Relaxed structures from a DFT study of interstitial Pd in GeTe (R3m)

They can include metastable forms and reference structures, such as a clean host or a free molecule. Learned potentials proposed many of the starting structures, and made any amorphous part.

A periodic cell (Ge50PdTe50), relaxed in r2SCAN+rVV10 with forces of up to 0.11 eV/Å left:
101
Lattice="10.4285 -6.0209 -7.205 0 12.0418 -7.205 10.4285 6.0209 7.205" pbc="T T T"
Ge 10.448 6.043 -14.365
Ge 10.402 3.603 -10.833
Ge 8.338 7.233 -10.839
Ge 12.5 7.26 -10.815
Te 4.275 9.617 -9.452
Te 10.413 -1.206 -9.372
Te 8.32 2.41 -9.362
Te 12.499 2.41 -9.372
Te 6.253 6.014 -9.384
Te 10.41 6.021 -9.378
Te 14.591 6.025 -9.362
Te 8.343 9.645 -9.381
Te 16.646 9.649 -9.38
Te 12.502 9.665 -9.351
Pd 1.914 10.347 -8.156
Ge 8.344 -2.384 -7.213
Ge 12.503 -2.374 -7.215
Ge 10.423 1.224 -7.243
Ge 14.564 1.229 -7.246
Ge 8.343 4.823 -7.236
Ge 12.499 4.807 -7.235
Ge 16.66 4.823 -7.232
Ge 6.243 8.435 -7.245
Ge 10.416 8.408 -7.25
Ge 14.586 8.416 -7.235
Ge 4.13 12.086 -7.134
Te 8.338 0.026 -5.766
Te 12.496 0.023 -5.766
Te 6.26 3.611 -5.762
Te 10.42 3.615 -5.767
Te 14.577 3.621 -5.765
Te 8.337 7.223 -5.772
Te 12.499 7.218 -5.766
Te 16.657 7.218 -5.768
Te 6.247 10.831 -5.753
Te 10.413 10.821 -5.795
Te 14.596 10.829 -5.783
Te 18.77 10.816 -5.766
Te 10.422 -3.533 -5.709
Te 4.201 7.197 -5.735
Te 2.094 10.937 -5.551
Ge 6.314 -1.153 -3.687
Ge 4.182 2.426 -3.651
Ge 12.505 9.579 -3.66
Ge 10.395 13.162 -3.701
Ge 14.604 13.224 -3.669
Ge 10.433 -1.196 -3.622
Ge 14.566 -1.178 -3.618
Ge 8.333 2.423 -3.606
Ge 12.502 2.434 -3.599
Ge 16.678 2.425 -3.604
Ge 2.071 6.021 -3.618
Ge 6.246 6.03 -3.618
Ge 10.414 6.019 -3.619
Ge 14.603 6.03 -3.625
Ge 18.755 6.023 -3.614
Ge 4.176 9.62 -3.617
Ge 8.325 9.63 -3.634
Ge 16.677 9.634 -3.636
Ge 6.234 13.248 -3.627
Te 10.214 15.577 -2.322
Te 2.082 1.243 -2.214
Te 6.251 1.214 -2.17
Te 18.759 1.216 -2.164
Te 4.163 4.822 -2.171
Te 8.333 4.824 -2.153
Te 12.507 4.831 -2.154
Te 16.673 4.829 -2.153
Te 10.423 8.427 -2.169
Te 14.589 8.431 -2.176
Te 8.318 12.021 -2.182
Te 12.5 12.015 -2.195
Te 10.414 1.237 -2.139
Te 14.591 1.233 -2.141
Te 6.262 8.426 -2.149
Ge 12.499 14.098 -0.087
Ge 8.331 14.45 -0.052
Ge 8.32 0.002 -0.04
Ge 12.505 -0.006 -0.042
Ge 16.685 0.004 -0.036
Ge 6.237 3.633 -0.025
Ge 10.412 3.607 -0.042
Ge 14.59 3.61 -0.022
Ge 8.334 7.23 -0.039
Ge 12.499 7.234 -0.027
Ge 16.668 7.231 -0.03
Ge 10.389 10.811 -0.023
Ge 14.616 10.818 -0.018
Te 8.323 2.409 1.427
Te 12.496 2.402 1.433
Te 16.683 2.408 1.436
Te 10.41 6.031 1.428
Te 14.591 6.032 1.437
Te 6.231 6.051 1.424
Te 8.315 9.628 1.447
Te 12.502 9.645 1.438
Te 4.163 2.483 1.49
Te 10.381 13.219 1.455
Ge 8.213 4.895 3.495
Ge 12.49 4.806 3.566
Ge 10.409 8.438 3.555

A periodic cell (Ge25PdTe25, charge +2), relaxed in HSE06:
51
Lattice="0 0 -10.8076 10.4285 6.0209 -3.6025 0 -12.0418 -3.6025" pbc="T T T"
Ge 10.406 -1.35 -14.591
Ge 6.174 -8.427 -14.392
Ge 8.327 -4.824 -14.403
Ge 6.283 -1.182 -14.386
Te 10.369 1.181 -13.365
Te 0.067 -9.655 -12.997
Te 2.143 -5.952 -12.964
Te 8.422 4.827 -12.959
Te 4.198 -9.561 -12.896
Te 8.447 -2.406 -12.928
Te 4.279 -2.34 -12.855
Te 6.302 1.307 -12.926
Te 6.364 -5.973 -12.848
Ge 2.07 -3.612 -11.006
Ge 8.286 -7.203 -10.862
Ge 4.157 -7.139 -10.874
Ge 6.283 -3.603 -10.866
Ge 4.187 0.021 -10.864
Ge 10.057 3.747 -10.892
Ge 10.381 -3.677 -10.785
Ge 8.322 -0.004 -10.829
Te 2.124 -8.354 -9.358
Te 6.266 -8.345 -9.398
Te 8.409 -4.822 -9.29
Te 4.269 -4.729 -9.339
Te 2.202 -1.156 -9.338
Te 6.342 -1.149 -9.329
Te 8.292 2.474 -9.32
Pd 1.2 -4.112 -7.658
Ge 2.01 -6.394 -7.294
Ge 6.16 -5.9 -7.326
Ge 8.347 -2.431 -7.281
Ge 2.138 1.072 -7.326
Ge 6.233 1.226 -7.279
Ge 4.148 -9.634 -7.198
Ge 4.23 -2.369 -7.125
Te 4.178 -7.089 -5.768
Te 0.116 -0.048 -5.765
Te 8.408 0.044 -5.813
Te 0.026 -7.285 -5.722
Te 6.379 -3.562 -5.71
Te 4.266 0.09 -5.711
Te 2.175 -10.758 -5.641
Te 2.358 -3.451 -5.47
Ge 8.195 2.476 -3.783
Ge 2.069 -8.479 -3.656
Ge 0.017 -4.798 -3.67
Ge 4.189 -4.814 -3.62
Ge 2.092 -1.183 -3.621
Te 0.082 -2.381 -2.156
Ge 0.062 -0.042 -0.063

A periodic cell (Ge25PdTe25, charge +1, net moment 1 μB), relaxed in HSE06 with forces of up to 0.13 eV/Å left:
51
Lattice="0 0 -10.8076 10.4285 6.0209 -3.6025 0 -12.0418 -3.6025" pbc="T T T"
Ge 10.42 -1.354 -14.557
Ge 6.211 -8.418 -14.421
Ge 4.192 -4.821 -14.42
Ge 8.333 -4.825 -14.412
Te 10.277 1.115 -13.254
Te 0.051 -9.657 -12.985
Te 2.122 -5.997 -12.969
Te 8.406 4.83 -12.961
Te 4.202 -9.594 -12.932
Te 6.328 -5.997 -12.894
Te 4.24 -2.367 -12.887
Te 8.398 -2.412 -12.936
Te 6.278 1.256 -12.941
Ge 4.146 -7.167 -10.868
Ge 8.306 -7.205 -10.861
Ge 2.049 -3.617 -10.908
Ge 6.287 -3.585 -10.855
Ge 4.213 0.015 -10.867
Ge 10.419 -3.629 -10.815
Ge 8.329 -0.004 -10.841
Ge 10.18 3.718 -10.846
Te 2.12 -8.38 -9.355
Te 6.254 -8.37 -9.389
Te 4.254 -4.764 -9.361
Te 2.173 -1.148 -9.361
Te 8.395 -4.8 -9.335
Te 6.314 -1.171 -9.337
Te 8.336 2.431 -9.323
Pd 1.554 -3.816 -8.051
Ge 6.23 -5.968 -7.26
Ge 8.343 -2.42 -7.258
Ge 2.116 1.18 -7.257
Ge 10.406 1.2 -7.255
Ge 4.157 -9.63 -7.212
Ge 2.054 -6.175 -7.218
Ge 6.236 1.21 -7.246
Ge 4.204 -2.4 -7.12
Te 8.366 0.013 -5.767
Te 2.142 -10.785 -5.692
Te 0.017 -7.214 -5.723
Te 4.233 -7.16 -5.713
Te 6.358 -3.594 -5.7
Te 0.082 0.023 -5.713
Te 4.229 0.068 -5.697
Te 2.25 -3.539 -5.513
Ge 2.079 -8.454 -3.654
Ge 8.215 2.47 -3.749
Ge 2.091 -1.184 -3.607
Ge 6.258 -1.197 -3.605
Te 0.033 -2.38 -2.156
Ge 0.05 -0.04 -0.063

A periodic cell (Ge25PdTe25), relaxed in HSE06:
51
Lattice="0 0 -10.8076 10.4285 6.0209 -3.6025 0 -12.0418 -3.6025" pbc="T T T"
Ge 8.294 -4.82 -14.467
Ge 10.397 -1.233 -14.462
Te 2.099 -5.998 -12.959
Te 6.242 -5.988 -12.97
Te 10.424 -6.004 -12.971
Te 4.242 -2.412 -13.005
Te 8.361 -2.395 -12.958
Te 0.045 -9.574 -12.892
Te 4.191 -9.6 -12.913
Te 6.273 1.209 -12.918
Te 10.422 1.223 -12.919
Te 8.342 4.803 -12.914
Pd 1.732 -1.304 -11.826
Ge 8.23 -7.201 -10.939
Ge 10.403 -3.652 -10.9
Ge 6.232 -3.625 -10.862
Ge 8.309 -0.018 -10.851
Ge 10.377 3.587 -10.903
Ge 2.065 -10.829 -10.829
Ge 4.15 -7.227 -10.847
Ge 2.056 -3.682 -10.802
Ge 4.162 -0.011 -10.759
Ge 6.219 3.592 -10.85
Te 6.258 -8.411 -9.358
Te 8.368 -4.824 -9.357
Te 8.34 2.407 -9.352
Te 2.108 -8.398 -9.332
Te 4.246 -4.81 -9.298
Te 6.307 -1.206 -9.307
Te 2.162 -1.179 -9.128
Ge 2.056 -6.056 -7.262
Ge 6.199 -6.026 -7.27
Ge 10.404 1.082 -7.344
Ge 6.242 1.189 -7.273
Ge 10.27 -5.956 -7.215
Ge 4.169 -2.432 -7.231
Ge 8.328 -2.428 -7.243
Te 10.258 3.502 -5.951
Te 2.125 -10.764 -5.811
Te 0.025 -7.257 -5.768
Te 4.189 -7.216 -5.756
Te 2.099 -3.627 -5.769
Te 8.364 -0.012 -5.757
Te 6.297 -3.611 -5.73
Te 4.216 0.022 -5.722
Ge 2.066 -8.436 -3.656
Ge 4.126 -4.824 -3.694
Ge 2.03 -1.235 -3.726
Ge 6.257 -1.186 -3.68
Ge 4.202 2.395 -3.688
Ge 8.313 2.39 -3.63

A periodic cell (Ge25PdTe25, charge +4), relaxed in HSE06:
51
Lattice="0 0 -10.8076 10.4285 6.0209 -3.6025 0 -12.0418 -3.6025" pbc="T T T"
Te 8.461 -7.142 -16.296
Ge 8.321 -4.797 -14.398
Ge 6.287 -1.207 -14.404
Ge 10.388 -1.206 -14.396
Ge 8.368 2.336 -14.305
Te 2.068 -6.011 -13.05
Te 6.243 -5.987 -13.003
Te 4.224 -2.381 -13.016
Te 0.003 -9.521 -12.896
Te 8.385 -2.37 -12.909
Te 6.287 1.267 -12.94
Ge 4.032 -7.185 -10.962
Ge 6.203 -3.691 -10.944
Ge 4.131 -0.054 -10.857
Ge 8.314 -0.051 -10.889
Ge 6.192 3.562 -10.87
Ge 2.04 -3.649 -10.828
Ge 0.035 0.019 -10.66
Te 6.141 -8.486 -9.625
Te 8.349 -4.828 -9.479
Te 4.241 -4.827 -9.388
Te 6.258 -1.243 -9.44
Te 4.172 2.397 -9.398
Te 8.365 2.366 -9.385
Te 2.096 -8.411 -9.338
Te 0.072 -4.779 -9.261
Te 2.176 -1.274 -9.288
Ge 8.257 4.768 -7.477
Ge 6.237 1.091 -7.37
Ge 0.047 -9.657 -7.324
Ge 4.179 -9.622 -7.299
Ge 10.356 1.204 -7.347
Ge 2.096 -6.008 -7.184
Ge 0.002 -2.441 -7.181
Ge 4.156 -2.448 -7.176
Ge 8.307 -2.442 -7.219
Ge 2.067 1.189 -7.205
Ge 6.224 -6.005 -7.094
Te 2.109 -10.819 -5.841
Te 0.038 -7.204 -5.797
Te 8.389 0.082 -5.778
Te 4.223 -7.244 -5.711
Te 2.136 -3.597 -5.699
Te 6.336 -3.584 -5.653
Te 0.053 0.021 -5.692
Te 4.201 -0.001 -5.739
Pd 8.197 4.656 -4.663
Ge 2.04 -8.444 -3.673
Ge 4.127 -4.812 -3.694
Ge 2.12 -1.12 -3.742
Te 0.027 -2.391 -2.291

A periodic cell (Ge25PdTe25, charge +3, net moment 1 μB), relaxed in HSE06 with forces of up to 0.13 eV/Å left:
51
Lattice="0 0 -10.8076 10.4285 6.0209 -3.6025 0 -12.0418 -3.6025" pbc="T T T"
Ge 10.419 -6.016 -17.894
Te 8.444 -7.148 -16.303
Ge 8.298 -4.814 -14.423
Ge 10.354 -1.228 -14.42
Ge 8.299 2.278 -14.4
Te 4.166 -9.634 -13
Te 2.074 -6.014 -13.031
Te 6.243 -5.994 -12.992
Te 4.205 -2.393 -12.991
Te 0.002 -9.528 -12.909
Te 8.364 -2.374 -12.917
Te 6.261 1.228 -12.938
Ge 4.029 -7.209 -10.961
Ge 6.207 -3.68 -10.95
Ge 2.029 -3.636 -10.865
Ge 8.305 -0.056 -10.908
Ge 4.129 -0.047 -10.889
Ge 6.179 3.559 -10.892
Ge 10.403 3.567 -10.823
Te 8.372 -4.795 -9.463
Te 4.236 -4.819 -9.387
Te 6.263 -1.223 -9.431
Te 8.359 2.379 -9.39
Te 2.089 -8.405 -9.342
Te 0.029 -4.758 -9.309
Te 2.164 -1.253 -9.307
Ge 6.204 1.078 -7.364
Ge 10.359 1.183 -7.358
Ge 8.259 4.752 -7.449
Ge 0.031 -9.675 -7.336
Ge 8.299 -2.462 -7.259
Ge 2.053 -6.039 -7.231
Ge 6.155 -6.011 -7.164
Ge 4.119 -2.466 -7.218
Ge 2.046 1.179 -7.221
Te 6.159 3.557 -5.998
Te 0.028 -7.21 -5.79
Te 8.381 0.061 -5.786
Te 4.189 -7.239 -5.726
Te 2.122 -3.608 -5.721
Te 6.32 -3.605 -5.698
Te 0.046 0.023 -5.697
Te 4.195 -0.005 -5.748
Pd 8.202 4.687 -4.635
Ge 2.028 -8.448 -3.69
Ge 4.107 -4.829 -3.702
Ge 2.081 -1.162 -3.742
Ge 4.141 2.389 -3.688
Ge 6.23 -1.233 -3.63
Te 0.057 -2.411 -2.27
Te 2.103 1.21 -2.214

A periodic cell (Ge25PdTe25, charge +2, net moment 2 μB), relaxed in HSE06:
51
Lattice="0 0 -10.8076 10.4285 6.0209 -3.6025 0 -12.0418 -3.6025" pbc="T T T"
Ge 10.407 -1.333 -14.553
Ge 6.232 -8.406 -14.417
Ge 4.177 -4.83 -14.411
Ge 8.333 -4.839 -14.405
Te 10.323 1.142 -13.205
Te 0.038 -9.65 -12.987
Te 4.216 -9.585 -12.956
Te 2.12 -6.02 -12.966
Te 8.418 4.827 -12.956
Te 6.33 -5.991 -12.888
Te 4.248 -2.358 -12.878
Te 8.392 -2.405 -12.926
Te 6.285 1.253 -12.925
Ge 2.009 -3.649 -11.02
Ge 4.114 -7.207 -10.907
Ge 8.289 -7.216 -10.868
Ge 6.262 -3.559 -10.883
Ge 4.232 -0.012 -10.896
Ge 8.328 -0.004 -10.861
Ge 10.421 -3.631 -10.804
Ge 10.273 3.683 -10.814
Te 2.123 -8.369 -9.352
Te 6.252 -8.377 -9.381
Te 4.214 -4.786 -9.394
Te 2.135 -1.162 -9.406
Te 6.305 -1.169 -9.36
Te 8.395 -4.795 -9.345
Te 8.386 2.42 -9.318
Pd 1.808 -3.703 -8.157
Ge 10.382 1.188 -7.271
Ge 4.142 -9.624 -7.194
Ge 2.055 -6.132 -7.195
Ge 6.203 -5.998 -7.243
Ge 8.329 -2.438 -7.24
Ge 2.07 1.164 -7.239
Ge 6.217 1.211 -7.231
Ge 4.207 -2.389 -7.072
Te 8.364 0.017 -5.755
Te 2.138 -10.783 -5.684
Te 0.021 -7.184 -5.712
Te 4.232 -7.155 -5.674
Te 6.362 -3.619 -5.667
Te 0.086 0.022 -5.677
Te 4.206 0.094 -5.666
Te 2.239 -3.532 -5.473
Ge 8.23 2.453 -3.75
Ge 2.063 -8.468 -3.668
Ge 10.412 5.974 -3.704
Ge 2.073 -1.19 -3.6
Ge 6.257 -1.198 -3.609
Te 0.012 -2.369 -2.154

A periodic cell (Ge25PdTe25, charge +2), relaxed in HSE06:
51
Lattice="0 0 -10.8076 10.4285 6.0209 -3.6025 0 -12.0418 -3.6025" pbc="T T T"
Ge 10.415 -1.341 -14.592
Ge 6.174 -8.407 -14.379
Ge 8.323 -4.823 -14.405
Ge 6.304 -1.172 -14.393
Te 10.381 1.183 -13.372
Te 0.056 -9.655 -12.996
Te 2.14 -5.95 -12.969
Te 8.425 4.823 -12.965
Te 4.189 -9.559 -12.897
Te 6.354 -5.971 -12.851
Te 8.44 -2.406 -12.939
Te 4.277 -2.34 -12.87
Te 6.298 1.302 -12.939
Ge 2.113 -3.589 -10.988
Ge 8.296 -7.208 -10.853
Ge 4.177 -7.124 -10.87
Ge 6.301 -3.597 -10.856
Ge 4.204 0.033 -10.858
Ge 10.036 3.752 -10.891
Ge 10.405 -3.683 -10.775
Ge 8.328 0.001 -10.826
Te 2.125 -8.351 -9.37
Te 6.261 -8.357 -9.395
Te 8.41 -4.826 -9.294
Te 4.275 -4.726 -9.341
Te 2.211 -1.153 -9.341
Te 6.34 -1.149 -9.342
Te 8.274 2.472 -9.329
Pd 1.141 -4.147 -7.62
Ge 2 -6.421 -7.299
Ge 6.157 -5.889 -7.326
Ge 8.349 -2.429 -7.272
Ge 2.145 1.071 -7.322
Ge 6.237 1.23 -7.272
Ge 4.146 -9.634 -7.2
Ge 4.223 -2.371 -7.114
Te 4.165 -7.092 -5.78
Te 0.102 -0.051 -5.779
Te 8.389 0.035 -5.807
Te 0.013 -7.299 -5.729
Te 6.373 -3.568 -5.715
Te 4.26 0.091 -5.714
Te 2.171 -10.764 -5.644
Te 2.336 -3.461 -5.475
Ge 8.214 2.475 -3.781
Ge 0.022 -4.797 -3.657
Ge 2.07 -8.471 -3.649
Ge 4.188 -4.802 -3.624
Ge 2.107 -1.188 -3.623
Te 0.085 -2.386 -2.159
Ge 0.084 -0.039 -0.055

A periodic cell (Ge25PdTe25, charge +1, net moment 1 μB), relaxed in DD-RSH-CAM with forces of up to 0.12 eV/Å left:
51
Lattice="0 0 -10.8076 10.4285 6.0209 -3.6025 0 -12.0418 -3.6025" pbc="T T T"
Ge 10.414 -1.323 -14.558
Ge 6.208 -8.435 -14.452
Ge 8.324 -4.832 -14.442
Te 10.323 1.14 -13.175
Te 0.048 -9.643 -12.953
Te 4.215 -9.598 -12.916
Te 2.128 -6.008 -12.941
Te 6.338 -6.003 -12.881
Te 4.248 -2.362 -12.876
Te 8.403 -2.399 -12.915
Te 6.294 1.253 -12.92
Te 8.4 4.844 -12.947
Ge 4.141 -7.203 -10.912
Ge 8.305 -7.216 -10.872
Ge 2.048 -3.62 -10.943
Ge 6.267 -3.581 -10.901
Ge 4.208 0.001 -10.91
Ge 8.317 -0.01 -10.851
Ge 10.398 -3.628 -10.844
Ge 10.221 3.696 -10.842
Te 6.269 -8.377 -9.358
Te 4.26 -4.778 -9.381
Te 2.159 -1.123 -9.385
Te 2.134 -8.386 -9.34
Te 8.394 -4.789 -9.321
Te 6.309 -1.173 -9.312
Te 8.356 2.423 -9.29
Pd 1.715 -3.73 -8.058
Ge 6.22 -5.997 -7.274
Ge 8.32 -2.422 -7.273
Ge 2.087 1.188 -7.278
Ge 6.228 1.196 -7.267
Ge 10.392 1.195 -7.289
Ge 4.143 -9.635 -7.238
Ge 2.046 -6.152 -7.216
Ge 4.164 -2.414 -7.151
Te 2.14 -10.776 -5.679
Te 0.017 -7.203 -5.689
Te 4.24 -7.171 -5.681
Te 6.342 -3.601 -5.681
Te 0.083 0.037 -5.684
Te 8.369 0.014 -5.731
Te 4.217 0.062 -5.682
Te 2.226 -3.552 -5.446
Ge 8.235 2.448 -3.752
Ge 2.068 -8.455 -3.665
Ge 4.191 -4.838 -3.623
Ge 2.075 -1.178 -3.627
Ge 6.256 -1.199 -3.646
Te 0.03 -2.369 -2.134
Ge 0.004 -0.024 -0.108

A periodic cell (Ge25PdTe25), relaxed in DD-RSH-CAM:
51
Lattice="0 0 -10.8076 10.4285 6.0209 -3.6025 0 -12.0418 -3.6025" pbc="T T T"
Ge 8.293 -4.82 -14.48
Ge 10.396 -1.231 -14.477
Te 6.24 -5.988 -12.957
Te 10.423 -6.005 -12.955
Te 4.247 -2.414 -12.994
Te 0.045 -9.576 -12.878
Te 4.191 -9.603 -12.899
Te 2.099 -5.997 -12.945
Te 8.361 -2.393 -12.943
Te 6.274 1.21 -12.903
Te 10.423 1.22 -12.905
Te 8.34 4.804 -12.9
Pd 1.736 -1.303 -11.821
Ge 8.231 -7.202 -10.954
Ge 4.149 -7.227 -10.864
Ge 10.403 -3.653 -10.917
Ge 6.232 -3.624 -10.878
Ge 8.308 -0.017 -10.866
Ge 6.219 3.59 -10.863
Ge 10.376 3.587 -10.918
Ge 2.065 -10.829 -10.84
Ge 2.056 -3.686 -10.811
Ge 4.162 -0.01 -10.777
Te 2.108 -8.396 -9.317
Te 6.259 -8.41 -9.343
Te 4.242 -4.809 -9.287
Te 8.368 -4.823 -9.342
Te 6.305 -1.205 -9.294
Te 8.34 2.407 -9.337
Te 2.161 -1.179 -9.11
Ge 10.404 1.082 -7.36
Ge 2.055 -6.057 -7.273
Ge 6.2 -6.027 -7.285
Ge 8.328 -2.429 -7.259
Ge 6.244 1.191 -7.288
Ge 10.269 -5.955 -7.219
Ge 4.17 -2.432 -7.242
Te 10.253 3.498 -5.943
Te 2.127 -10.757 -5.802
Te 0.023 -7.261 -5.754
Te 2.098 -3.627 -5.752
Te 4.191 -7.217 -5.74
Te 6.298 -3.612 -5.716
Te 4.217 0.022 -5.707
Te 8.364 -0.011 -5.742
Ge 2.067 -8.435 -3.671
Ge 4.125 -4.824 -3.71
Ge 2.03 -1.234 -3.739
Ge 6.259 -1.186 -3.696
Ge 4.203 2.397 -3.705
Ge 8.311 2.389 -3.645

A periodic cell (Ge25PdTe25, charge +4), relaxed in DD-RSH-CAM:
51
Lattice="0 0 -10.8076 10.4285 6.0209 -3.6025 0 -12.0418 -3.6025" pbc="T T T"
Te 8.457 -7.145 -16.278
Ge 8.319 -4.797 -14.412
Ge 6.285 -1.205 -14.415
Ge 10.389 -1.202 -14.41
Ge 8.37 2.331 -14.319
Te 2.064 -6.011 -13.035
Te 6.244 -5.99 -12.989
Te 4.223 -2.38 -13.002
Te 0.007 -9.524 -12.878
Te 8.385 -2.369 -12.899
Te 6.283 1.264 -12.925
Ge 8.261 -7.271 -11.088
Ge 4.035 -7.187 -10.978
Ge 6.204 -3.692 -10.958
Ge 4.128 -0.056 -10.869
Ge 8.31 -0.051 -10.902
Ge 6.193 3.562 -10.884
Ge 2.031 -3.648 -10.843
Ge 0.033 0.019 -10.67
Te 6.137 -8.488 -9.617
Te 8.358 -4.815 -9.474
Te 4.232 -4.824 -9.376
Te 6.254 -1.246 -9.425
Te 4.171 2.397 -9.383
Te 8.364 2.368 -9.372
Te 2.1 -8.411 -9.32
Te 2.173 -1.269 -9.271
Te 0.077 -4.783 -9.24
Ge 6.238 1.096 -7.386
Ge 10.357 1.207 -7.361
Ge 0.049 -9.655 -7.342
Ge 4.179 -9.623 -7.31
Ge 2.098 -6.01 -7.196
Ge 8.304 -2.452 -7.236
Ge 0.003 -2.442 -7.196
Ge 4.159 -2.45 -7.19
Ge 2.068 1.189 -7.218
Ge 6.221 -6.003 -7.11
Te 2.107 -10.818 -5.826
Te 0.038 -7.203 -5.785
Te 8.389 0.07 -5.769
Te 4.22 -7.245 -5.696
Te 2.136 -3.598 -5.688
Te 0.052 0.021 -5.681
Te 4.205 0.001 -5.723
Te 6.334 -3.581 -5.635
Pd 8.201 4.659 -4.66
Ge 2.124 -1.118 -3.761
Ge 2.038 -8.444 -3.685
Ge 4.127 -4.813 -3.708
Te 0.043 -2.389 -2.285

A periodic cell (Ge25PdTe25, charge +3, net moment 1 μB), relaxed in DD-RSH-CAM:
51
Lattice="0 0 -10.8076 10.4285 6.0209 -3.6025 0 -12.0418 -3.6025" pbc="T T T"
Ge 10.419 -6.016 -17.907
Te 8.44 -7.151 -16.285
Ge 8.296 -4.813 -14.436
Ge 10.355 -1.225 -14.435
Ge 8.299 2.276 -14.412
Te 4.166 -9.634 -12.984
Te 2.071 -6.012 -13.017
Te 6.243 -5.996 -12.978
Te 4.206 -2.393 -12.978
Te 0.005 -9.534 -12.892
Te 8.364 -2.373 -12.906
Te 6.258 1.226 -12.923
Ge 4.032 -7.213 -10.976
Ge 6.207 -3.679 -10.964
Ge 2.023 -3.636 -10.879
Ge 8.302 -0.055 -10.921
Ge 4.127 -0.049 -10.902
Ge 6.18 3.56 -10.908
Ge 10.403 3.565 -10.837
Te 6.153 -8.488 -9.591
Te 8.378 -4.783 -9.457
Te 4.231 -4.817 -9.374
Te 6.263 -1.225 -9.416
Te 8.358 2.379 -9.376
Te 2.093 -8.404 -9.327
Te 0.033 -4.763 -9.291
Te 2.162 -1.247 -9.29
Ge 8.26 4.754 -7.458
Ge 0.033 -9.672 -7.355
Ge 6.203 1.082 -7.379
Ge 10.358 1.183 -7.371
Ge 8.297 -2.467 -7.275
Ge 2.053 -6.041 -7.245
Ge 6.152 -6.01 -7.178
Ge 4.122 -2.467 -7.233
Ge 2.046 1.179 -7.235
Te 0.028 -7.21 -5.776
Te 8.381 0.052 -5.774
Te 4.187 -7.239 -5.711
Te 2.124 -3.609 -5.709
Te 6.318 -3.6 -5.68
Te 0.044 0.021 -5.686
Te 4.198 -0.003 -5.732
Pd 8.207 4.691 -4.633
Ge 2.084 -1.162 -3.76
Ge 2.026 -8.449 -3.703
Ge 4.107 -4.831 -3.715
Ge 4.141 2.388 -3.699
Ge 6.229 -1.231 -3.644
Te 0.069 -2.41 -2.264
Te 2.103 1.21 -2.199

A periodic cell (Ge25PdTe25, charge +2, net moment 2 μB), relaxed in DD-RSH-CAM:
51
Lattice="0 0 -10.8076 10.4285 6.0209 -3.6025 0 -12.0418 -3.6025" pbc="T T T"
Ge 10.407 -1.329 -14.57
Ge 6.224 -8.407 -14.433
Ge 4.19 -4.835 -14.419
Ge 8.325 -4.839 -14.418
Te 10.32 1.14 -13.192
Te 0.045 -9.658 -12.968
Te 2.125 -6.011 -12.952
Te 4.218 -9.588 -12.94
Te 6.33 -5.997 -12.873
Te 4.251 -2.358 -12.86
Te 8.398 -2.406 -12.909
Te 6.277 1.252 -12.91
Te 8.406 4.83 -12.946
Ge 2.008 -3.647 -11.025
Ge 4.117 -7.213 -10.925
Ge 8.286 -7.221 -10.876
Ge 6.266 -3.557 -10.907
Ge 4.239 -0.008 -10.917
Ge 8.327 -0.004 -10.875
Ge 10.421 -3.633 -10.823
Ge 10.274 3.681 -10.828
Te 6.25 -8.376 -9.362
Te 4.222 -4.785 -9.39
Te 2.14 -1.15 -9.401
Te 2.128 -8.369 -9.347
Te 8.393 -4.786 -9.329
Te 6.308 -1.17 -9.346
Te 8.381 2.42 -9.31
Pd 1.814 -3.703 -8.148
Ge 6.191 -5.994 -7.256
Ge 10.375 1.182 -7.289
Ge 4.14 -9.624 -7.213
Ge 2.05 -6.135 -7.214
Ge 8.33 -2.435 -7.244
Ge 2.071 1.153 -7.244
Ge 6.215 1.212 -7.245
Ge 4.198 -2.388 -7.091
Te 2.139 -10.78 -5.674
Te 0.021 -7.188 -5.698
Te 4.231 -7.157 -5.664
Te 6.352 -3.61 -5.657
Te 0.083 0.024 -5.662
Te 8.356 0.022 -5.735
Te 4.22 0.088 -5.654
Te 2.244 -3.537 -5.445
Ge 8.229 2.451 -3.763
Ge 2.065 -8.463 -3.676
Ge 10.407 5.972 -3.721
Ge 2.08 -1.183 -3.614
Ge 6.259 -1.201 -3.621
Te 0.019 -2.374 -2.143

A periodic cell (Ge25PdTe25, charge +2), relaxed in DD-RSH-CAM:
51
Lattice="0 0 -10.8076 10.4285 6.0209 -3.6025 0 -12.0418 -3.6025" pbc="T T T"
Ge 10.405 -1.344 -14.605
Ge 6.182 -8.43 -14.405
Ge 8.322 -4.825 -14.42
Ge 6.279 -1.182 -14.41
Te 10.364 1.174 -13.344
Te 0.064 -9.657 -12.981
Te 2.145 -5.957 -12.953
Te 8.413 4.843 -12.96
Te 4.202 -9.56 -12.881
Te 8.445 -2.402 -12.907
Te 6.307 1.3 -12.908
Te 6.363 -5.972 -12.837
Te 4.282 -2.337 -12.844
Ge 2.074 -3.609 -11.007
Ge 8.286 -7.211 -10.874
Ge 4.162 -7.144 -10.896
Ge 6.276 -3.603 -10.88
Ge 4.181 0.021 -10.883
Ge 10.068 3.756 -10.897
Ge 10.384 -3.665 -10.804
Ge 8.322 -0.004 -10.832
Te 2.137 -8.372 -9.361
Te 6.263 -8.351 -9.381
Te 8.416 -4.816 -9.28
Te 4.26 -4.728 -9.333
Te 2.201 -1.163 -9.333
Te 6.338 -1.152 -9.314
Te 8.304 2.47 -9.304
Pd 1.205 -4.107 -7.647
Ge 2.024 -6.387 -7.293
Ge 6.165 -5.907 -7.346
Ge 8.337 -2.425 -7.302
Ge 2.131 1.084 -7.347
Ge 6.233 1.22 -7.298
Ge 4.146 -9.636 -7.213
Ge 4.214 -2.377 -7.144
Te 8.398 0.038 -5.786
Te 0.028 -7.275 -5.703
Te 4.199 -7.101 -5.742
Te 6.379 -3.561 -5.703
Te 0.115 -0.025 -5.743
Te 4.268 0.09 -5.7
Te 2.176 -10.76 -5.631
Te 2.342 -3.46 -5.443
Ge 8.204 2.469 -3.797
Ge 2.063 -8.475 -3.669
Ge 0.006 -4.806 -3.683
Ge 4.195 -4.816 -3.631
Ge 2.093 -1.175 -3.631
Te 0.08 -2.38 -2.145
Ge 0.06 -0.037 -0.085
